Eu2MgH6 (P-3m1): theory against experiment

Lattice constant c
- calculated, PBEsol: 3.992 Å
- lab: 4.101 Å (joint refinement of neutron and synchrotron powder diffraction)

Lattice constant a
- calculated, PBEsol: 5.292 Å
- lab: 5.506 Å (joint refinement of neutron and synchrotron powder diffraction)